DFT results

compound & symmetry & system & functional & remark & calculated electronic band gap [eV] & experiment \\
\hline
orthorhombic intermetallic Pt3RuNi4 & Pmm2 & - & DFT-PBEsol & - & 0.00 & - \\
monoclinic intermetallic MnAu6Ag2 & C2/m & +2.4% biaxial strain in the (100) plane, other dimensions held & DFT-PBEsol & - & 0.00 & - \\
Rb2MnBr4 & Fmmm & +2% uniaxial strain along [001], other dimensions held & DFT-HSE06 & - & 4.47 & - \\
Pt2CuAl & Pmmm & - & TM & - & 0.00 & - \\
C4H2N4S4 & C2/c & at 4.5 GPa & r²SCAN+D3(BJ)-ATM & - & 3.17 & - \\
Ca3Al3Sn2TaO14 & P321 & - & r²SCAN0 & - & 5.93 & - \\
orthorhombic intermetallic ZrTaAu8 & Cmmm & - & DFT-HSE06 & - & 0.00 & - \\
tetragonal LuSbO4 & I4_1/a & - & DSH+SOC & - & 5.65 & - \\
monoclinic Mo2W2Se3Te5 & Cm & at 8 GPa & DFT-HSE06 & - & 0.82 & - \\
orthorhombic TlPS3 & Immm & - & DFT-HSE06 & - & 2.89 & - \\
cubic molybdenum oxide (MoO2) & Fm-3m & - & PBEsol+DMFT & - & 1.60 & - \\
monoclinic rhodium rhenium arsenide (Rh3ReAs4) & Pm & +1% biaxial strain in the (001) plane & DFT-HSE06 & - & 0.00 & - \\
tetragonal intermetallic AuAg4 & I4/mmm & - & DFT (LDA) & - & 0.00 & - \\
monoclinic vanadium manganese oxide (V4Mn5O12) & C2/c & - & DFT-PBEsol & - & 0.00 & - \\
tetragonal intermetallic Ag7Al & I4/mmm & - & OFR2 & - & 0.00 & - \\
tetragonal magnesium cadmium telluride (MgCdTe2) & P-4m2 & - & DFT-HSE06 & - & 2.27 & - \\
trigonal copper silicide (Cu7Si2) & P-3m1 & - & DFT-HSE06 & - & 0.00 & - \\
monoclinic Zr2Hf2Se7Te & Cm & -1% uniaxial strain along [001] & HSE06+D3(BJ) & - & 0.33 & - \\
chalcopyrite ZnGeP2 & I-42d & - & DFT-HSE06 & - & 1.96 & band gap = 2.0 eV (single crystal, absorption edge and electroreflectance) \\
hexagonal titanium nickel gallium nitride (Ti4NiGaN2) & P-6m2 & -0.5% uniaxial strain along [1-100] & BLYP & - & 0.00 & - \\
hexagonal intermetallic Cd4Pd2GaAl & P-6m2 & - & DFT-r2SCAN & - & 0.00 & - \\
monoclinic PbSrSCl2 & P2/m & on the lattice of SrCaSCl2 & TASK & - & 3.56 & - \\
C4H5ClN2O4 & P21/c & - & HSE06+D3 & - & 4.69 & - \\
monoclinic Y2S2Se & C2 & - & SOGGA11 & - & 1.94 & - \\
monoclinic C5H10F6N2O4Se2 & P2_1/c & on the lattice of C5H10F6N2O4S2 & r²SCAN-L & - & 3.96 & - \\
Mn2SeTe & P3m1 & on the lattice of Cd2SeTe & evGW0@r²SCAN & - & 1.39 & Mn2SeTe (alloy, P63mc): band gap = 2.7 eV (film, UV-visible optical transmission) \\
tetragonal intermetallic CoCuAuNi2 & P4mm & - & DFT-HSE06 & doubtful: the cell isn't fully relaxed & 0.00 & - \\
monoclinic Bi2Si2O7 & C2/m & - & evGW0@r²SCAN & - & 4.02 & - \\
cubic intermetallic LaHg2Tl & Fm-3m & - & BLYP & - & 0.00 & - \\
rhombohedral intermetallic MgV3Fe8 & R3m & - & DFT-PBEsol & doubtful & 0.00 & - \\
B-Ta2O5 & - & +1.5% uniaxial strain along [100] & GLLB-SC & - & 5.48 & unstrained Ta2O5 (phase not stated): band gap = 4.2 eV (300 K) \\
trigonal PbCd5S3Se3 & P3m1 & on the lattice of Cd5HgS3Se3 & DFT-r2SCAN & - & 1.39 & - \\